How well do first-principles methods describe GdNi3Al9 (R32)?

Volume
- calculated, r²SCAN: 15.97 Å³/atom
- calculated, PBE+U: 16.27 Å³/atom
- measured: 16.26 Å³/atom (diffraction)

Lattice constant c
- calculated, PBE+U: 27.51 Å
- measured: 27.478 Å (diffraction)

Lattice constant a
- calculated, PBE+U: 7.299 Å
- measured: 7.301 Å (diffraction)